Simulation summary

With rVV10, we obtain for tetragonal RhNi4 [#139] (biaxial ε∥ = -2%, (001) plane) (remark: doubtful: differences from other cells or methods may come from unequal k-meshes, smearings or other settings) a magnetocrystalline anisotropy per atom (positive favours an easy axis over an easy plane) of 0.025 meV/atom and an E_MCA/V (easy axis positive) of 0.339 MJ/m³. With SevenNet-0 (machine-learned potential), we obtain for BiNbO4 [P2/c] (remark: without LO-TO splitting) an ω_max(Γ) of 709 cm^-1. In the lab, BiNbO4 (Pnna) shows a highest zone-centre phonon of 894 cm⁻¹ (powder, Raman scattering at room temperature). Calculations on orthorhombic MoCoNi2Si5 [#44] with r²SCAN yield an average DOS within approximately ±0.2 eV of the Fermi level of 0.497 states/eV per atom. Calculations on tetragonal BaLaFe2O5 [#123] with r²SCAN yield a magnetization M of 0.99 μB/atom.